Q: What does DFT-PBEsol give for BaCdIn3 (No. 119)?
A: The C33 is 75.46 GPa, the C44 is 22.14 GPa, the Poisson's ratio from the Hill-averaged bulk and shear moduli is 0.286, the polycrystalline P-wave velocity is 3.186 km/s, the transverse acoustic velocity v_T in polycrystalline form is 1.743 km/s and the Debye characteristic temperature from elastic data is 189.8 K.

Task: estimate the GFN1-xTB (tight binding) result for boron monophosphide (No. 136) (remark: without LO-TO splitting).
Answer: ω_max(Γ) 819 cm-1
When BP (zinc blende, F-43m) is measured, the highest zone-centre phonon is 794 cm⁻¹ (300 K, Raman scattering).

Q: What does DFT-r2SCAN give for rock-salt PbSe (Fm-3m) (+5.4% shear strain between [001] and [110])?
A: The energy difference ΔE with respect to the unstrained lattice is 4.899 meV/atom and the τ is 0.986 GPa.

Task: estimate the DFT (LDA) result for ZrVI6 (No. 162) (remark: not the ground state).
Answer: bulk modulus K 15 GPa